Task: estimate the MS1 result for a neutral native fluorine interstitial in NaCaYF6 (No. 143) (27-atom cell).
Answer: net spin moment of the cell 1 μB and largest spin moment on one atom 0.627 μB

Task: estimate the DFT (r2SCAN) result for the (11-20) facet of BaV2F6 (No. 162) (5.5 Å film) (remark: not the ground state).
Answer: electron affinity 2.21 eV

Task: estimate the DFT (r2SCAN) result for the (1 0 0) facet of ordered Sn0.4Ge0.6Se0.2Te0.8 (No. 44) (6.3 Å film).
Answer: surface energy 0.45 J/m2

Task: estimate the DFT (r2SCAN) result for palladium-site platinum in PdNi4Cu3 (No. 13) (1 in 4).
Answer: lattice constant a 4.357 Å, lattice constant b 5.130 Å, lattice constant c 8.383 Å, mean distance from the doped site to its 12 nearest neighbours 2.559 Å and change in volume per atom 0.195 %

Q: What does hybrid DFT (HSE06) give for Si substituting for Ga (next to 4 As) in Ga2Al4As5Sb (R3) (1 in 8)?
A: The computed widest gap near the Fermi level is 1.262 eV and the computed gap between filled and empty levels is 0.000 eV.

In the lab, SnO (P4/nmm) shows an optical gap of 4.2 eV (nanostructure, 1 layer, electron energy-loss onset).
Task: estimate the r²SCAN+rVV10 result for a sheet of romarchite (SnO) (3 layers).
Answer: computed band gap 0.60 eV

Task: estimate the DFT (r2SCAN) result for CoPd2Ge7Sb (No. 1).
Answer: formation energy 0.03 eV/atom

Task: estimate the MACE-MPA-0 (machine-learned potential) result for the (3 1 1) facet of L12 TaIr3 (No. 221) (3.5 Å film).
Answer: surface energy 3.00 J/m2

Q: What does DFT (r2SCAN) give for a neutral selenium monovacancy (next to 3 Mg and 1 Mn) in BaMg2MnSe4 (No. 63) (32-atom cell)?
A: The mean outward shift of the defect site's first shell of neighbours is -0.326 Å and the largest shift of a host atom is 1.357 Å.

Task: estimate the HISS result for the (1 0 1) facet of Y8InSe4 (No. 87) (11.3 Å film) (remark: doubtful: it includes the strain energy of another functional's geometry).
Answer: surface energy 1.06 J/m2

Q: What does DFT (r2SCAN) give for bismuth-site nickel in eulytite (Bi4Si3O12) (1 in 8)?
A: The lattice constant a is 10.23 Å and the change in volume per atom is -2.176 %.

Q: What does DSH give for chromium-site vanadium in CrO2F2 (No. 14) (1 in 8) (remark: doubtful: this method may have relaxed the cell to another structure than the given one)?
A: The computed widest gap near the Fermi level is 5.999 eV and the computed gap between filled and empty levels is 5.999 eV.

Task: estimate the HISS result for the (0 0 1) facet of BaCu2HfSe4 (No. 23) (8.5 Å film) (remark: doubtful: it includes the strain energy of another functional's geometry).
Answer: surface energy 0.18 J/m2

Task: estimate the DFT-PBEsol result for W3Al8 (No. 12).
Answer: formation energy -0.16 eV/atom

Q: What does vdW-DF3-opt2 give for the (100) surface of Y3Ni2Si2 (Immm) (10.0 Å film) (remark: doubtful: it includes the strain energy of another functional's geometry)?
A: The surface energy is 1.66 J/m2.

Task: estimate the DFT (r2SCAN) result for gold-site indium in Ta4AuC3 (No. 194) (25% In).
Answer: lattice constant a 3.141 Å, lattice constant c 24.39 Å, mean distance from the doped site to its 12 nearest neighbours 3.086 Å and change in volume per atom 0.735 %